H1 Po1 Rb3 (R-3m), neutral interstitial O atom, 35-atom host supercell
functional: r2SCAN+D3(BJ)-ATM
calculated largest spacing between adjacent energy levels near the Fermi level: 1.582 eV
calculated ε(lowest unoccupied) − ε(highest occupied): 1.582 eV

Ag8 Al1 (I4/mmm), (001) slab, film thickness 4.1 Å
functional: optB88-vdW
remark: doubtful: the k-mesh, or the interpolation on it, may be too coarse
D(E) averaged from about 0.2 eV below to about 0.2 eV above EF: 0.239 states/eV per atom

Cu1 Hg1 I1 S1 (Pna21), (010) slab, film thickness 4.2 Å
functional: r2SCAN+SOC
remark: doubtful: it includes the strain energy of another functional's geometry
surface energy σ: 0.20 J/m²

Ag1 Bi1 F4 (I41md), (100) slab, film thickness 11.5 Å
functional: LDA
valence band maximum below the vacuum level: 5.90 eV

MgH6Cu3O6Cl2 (P-3m1), neutral Mg-on-Cu antisite, 36-atom cell, from the pure elements
functional: N12
remark: doubtful: it includes the strain energy of another functional's geometry
E_form: -4.48 eV

As1 La1 Sb1 Y1 (R3m), neutral Sb interstitial, 28-atom host supercell
functional: LDA
D(E) averaged from about 0.4 eV below to about 0.4 eV above EF: 0.265 states/eV per atom

Cu5 Mo1 (P4/mmm), (110) slab, film thickness 9.0 Å
functional: HSE12s
work function Φ: 4.10 eV

C1 Ge1 Si1 (I41md), (110) slab, film thickness 5.9 Å
functional: r2SCAN
work function Φ: 5.16 eV

V2FeS4 (C2/m)
functional: sX-LDA
calculated Eg: 0.00 eV

Pd1 Pt1 Sc2 (Fm-3m)
functional: PBEsol
cell volume per atom: 17.3 Å^3/atom

SrMgAu5 (I-4m2), Cd substituting for Mg, 1 in 4
functional: HSE06
D(E) averaged from about 0.4 eV below to about 0.4 eV above EF: 0.284 states/eV per atom

In3Al5P8 (R3m), Sb substituting for P (site 1 of 8), 1 in 24
functional: r2SCAN+SOC
remark: doubtful: it includes the strain energy of another functional's geometry
energy of substitution: 1.30 eV

Ga1 Ge1 V4 (P4/mmm), substitutional As on the Ge site, site fraction 1/4
functional: r2SCAN+SOC
D(E) averaged from about 0.4 eV below to about 0.4 eV above EF: 0.689 states/eV per atom

Sr8BiSb3O2 (Amm2)
functional: r2SCAN
hole effective mass (harmonic mean over directions): 0.304 m0

Pb4 Se1 Te3 (Pmmm), neutral interstitial O atom, 32-atom supercell, referenced to the pure elements
functional: MACE-MPA-0 (machine-learned potential)
E_form: -0.97 eV

Mo3 Nb3 Pt2 (R32)
functional: GAM
calculated Eg: 0.00 eV

Al3 Ge2 La3 Rh1 (P31m), neutral Al antisite on the La site, 27-atom supercell, referenced to the pure elements
functional: BEEF-vdW
remark: doubtful: it includes the strain energy of another functional's geometry
E_form: 2.09 eV

B3 Ca4 La1 O10 (Cm), substitutional S on the O site (site 2 of 6), site fraction 1/20
functional: SCAN+rVV10
remark: doubtful: it includes the strain energy of another functional's geometry
energy of substitution: 3.98 eV

CdCl2-type CoCl2
functional: GW (G₀W₀@r2SCAN)
calculated Eg: 4.12 eV
experimental value: optical gap = 3.35 eV (single crystal, charge-transfer absorption edge)

Ca2 P1 Pt1 (Amm2), (010) slab, film thickness 4.3 Å
functional: r2SCAN
D(E) averaged from about 0.2 eV below to about 0.2 eV above EF: 0.758 states/eV per atom

Ca3 O4 Sr1 (Pm-3m), substitutional Lu on the Sr site, site fraction 1/4
functional: r2SCAN
remark: doubtful: the moment doesn't fit the electron count, so bands are partly filled on this k-mesh
total magnetic moment per cell: 0.777 μ_B
maximum site-projected spin moment: 0.022 μ_B

Pb4SeTeS2 (Cmmm)
functional: B1WC
remark: doubtful: it includes the strain energy of another functional's geometry
excess enthalpy over a mechanical mixture of Cmmm Pb4SeTe3 and Cmmm Pb4SeS3: 42.34 meV per atom

As1 Au1 Te4 (C2/m), (010) slab, film thickness 8.4 Å
functional: PET-OMat-S (machine-learned potential)
surface energy σ: 0.24 J/m²

Co1 P2 W1 (P63/mmc), (11-20) slab, film thickness 8.2 Å
functional: r2SCAN
work function Φ: 4.96 eV

Ta3In, (110) film, about 7 Å thick, with Cd for the outermost In
functional: HSE06
calculated Eg: 0.00 eV

ScNi4Ga (F-43m)
functional: LDA+SOC
D(E) averaged from about 0.4 eV below to about 0.4 eV above EF: 0.758 states/eV per atom

In1 Si1 Te3 (P-31m)
functional: B1WC
calculated largest spacing between adjacent energy levels near the Fermi level: 1.183 eV
calculated ε(lowest unoccupied) − ε(highest occupied): 1.183 eV

Ti5Nb3C2N6 (Pm), Sb substituting for Nb (next to 1 C and 5 N), 1 in 6
functional: r2SCAN
D(E) averaged from about 0.4 eV below to about 0.4 eV above EF: 0.389 states/eV per atom

ZrNb2WN4 (P3m1), Hf substituting for Nb (site 1 of 2), 1 in 8
functional: HSE06
energy of substitution: -0.86 eV

Cu4 Pt3 (C2/m), (100) slab, film thickness 10.4 Å
functional: r2SCAN+SOC
work function Φ: 4.80 eV

Ag1 Mg4 Y5 (P4/mmm), neutral Y vacancy (site 2 of 3), 40-atom supercell, referenced to the pure elements
functional: r2SCAN+D3(BJ)-ATM
E_form: 1.98 eV

Hg3 Se1 Te4 Zn2 (Imm2), (010) slab, film thickness 6.6 Å
functional: HSE06
surface energy σ: 0.21 J/m²